DFT (PBEsol) predicts that GaAl2BN4 (I-42m) (at 6 GPa) has a frequency of the lowest Γ-point optical mode (negative values denote imaginary frequencies) of 266.3 cm⁻¹, a one-third of the trace of the high-frequency dielectric tensor of 5.162, an average lattice thermal conductivity at room temperature of 87.51 W m⁻¹ K⁻¹, a lattice thermal conductivity perpendicular to the c axis at room temperature of 92.59 W m⁻¹ K⁻¹, a κ$_{ph}$ ∥ c at room temperature of 77.35 W m⁻¹ K⁻¹ and an orientation-averaged phonon thermal conductivity at room temperature for isotopically pure material of 91.60 W m⁻¹ K⁻¹.
DFT (PBEsol) gives wurtzite AlN a frequency of the lowest Γ-point optical mode (negative values denote imaginary frequencies) of 235.4 cm⁻¹, an average lattice thermal conductivity at room temperature of 311.4 W m⁻¹ K⁻¹, a lattice thermal conductivity perpendicular to the c axis at room temperature of 322.1 W m⁻¹ K⁻¹, a κ$_{ph}$ ∥ c at room temperature of 290.0 W m⁻¹ K⁻¹ and an orientation-averaged phonon thermal conductivity at room temperature for isotopically pure material of 311.8 W m⁻¹ K⁻¹. Measurements on it find a thermal conductivity of 285 W/(m K) (295 K), a thermal conductivity of 2.85 W/(cm K) (wurtzite, 300 K, highest measured value) and a thermal conductivity of 260 W/(m K) (ceramic, >99.8% purity).
MACE-MPA-0 (machine-learned potential) predicts that FeBi$_2$ (Pnnm) (remark: doubtful: it relaxed to a cell whose proportions differ from the given one's by over 8%) has a frequency of the lowest Γ-point optical mode (negative values denote imaginary frequencies) of 55.24 cm⁻¹.
DFT (r2SCAN) gives Rh2CdZn3 (Cmmm) a frequency of the lowest Γ-point optical mode (negative values denote imaginary frequencies) of 102.2 cm⁻¹.
DFT (PBEsol) predicts that LaCu$_4$In (F$\bar{4}$3m) (under biaxial strain of -2% in the (001) plane) has a frequency of the lowest Γ-point optical mode (negative values denote imaginary frequencies) of 102.8 cm⁻¹.
DFT (PBEsol) predicts that Ag$_4$SrSb$_2$ (R$\bar{3}$m) has a frequency of the lowest Γ-point optical mode (negative values denote imaginary frequencies) of 44.23 cm⁻¹.
MACE-MPA-0 (machine-learned potential) predicts that BaRuAs (P4/nmm) has a frequency of the lowest Γ-point optical mode (negative values denote imaginary frequencies) of 55.62 cm⁻¹.
DFT (PBEsol) predicts that BiTaO$_4$ (I4$_1$/a) has a frequency of the lowest Γ-point optical mode (negative values denote imaginary frequencies) of 50.44 cm⁻¹, a one-third of the trace of the high-frequency dielectric tensor of 6.051, a zero-frequency electronic refractive index (directional average) of 2.460 and a n$_e$ − n$_o$ of -0.105.
hybrid DFT (HSE06) predicts that NaAg4Br5 (I4/mmm) (+1.6% biaxial strain in the (001) plane) has a frequency of the lowest Γ-point optical mode (negative values denote imaginary frequencies) of 20.47 cm⁻¹.
DFT (r2SCAN) predicts that GdTaO4 (P2/c) (+4.5% shear strain between [010] and [100]) has a frequency of the lowest Γ-point optical mode (negative values denote imaginary frequencies) of 105.0 cm⁻¹.
GAM predicts that PbSnSSe (P2/m) has a frequency of the lowest Γ-point optical mode (negative values denote imaginary frequencies) of -101.5 cm⁻¹.
MACE-MPA-0+D3(BJ) (machine-learned potential) predicts that Y2O2BrI (P4mm) (+6.75% shear strain between [110] and [001]) (remark: doubtful: it relaxed to a cell whose proportions differ from the given one's by over 8%) has a frequency of the lowest Γ-point optical mode (negative values denote imaginary frequencies) of 71.40 cm⁻¹.
PET-OMAD-S (machine-learned potential) predicts that ordered Sn$_{0.4}$Si$_{0.1}$Ge$_{0.5}$ (R3m) (at 0.5 GPa) has a frequency of the lowest Γ-point optical mode (negative values denote imaginary frequencies) of 28.61 cm⁻¹.
DFT (r2SCAN) gives Sc2AlN3 (P-3m1) (+1.6% biaxial strain in the (0001) plane) a frequency of the lowest Γ-point optical mode (negative values denote imaginary frequencies) of 180.9 cm⁻¹, an average lattice thermal conductivity at room temperature of 15.16 W m⁻¹ K⁻¹, a lattice thermal conductivity perpendicular to the c axis at room temperature of 14.62 W m⁻¹ K⁻¹, a κ$_{ph}$ ∥ c at room temperature of 16.25 W m⁻¹ K⁻¹ and an orientation-averaged phonon thermal conductivity at room temperature for isotopically pure material of 15.16 W m⁻¹ K⁻¹.
hybrid DFT (HSE06) gives HfZr$_2$C$_3$ (P3m1) (under biaxial strain of +0.8% in the (0001) plane) a frequency of the lowest Γ-point optical mode (negative values denote imaginary frequencies) of 81.72 cm⁻¹.
rVV10 gives InSbSe3 (Cmc21) (+3% uniaxial strain along [100], other dimensions held) a frequency of the lowest Γ-point optical mode (negative values denote imaginary frequencies) of 28.66 cm⁻¹.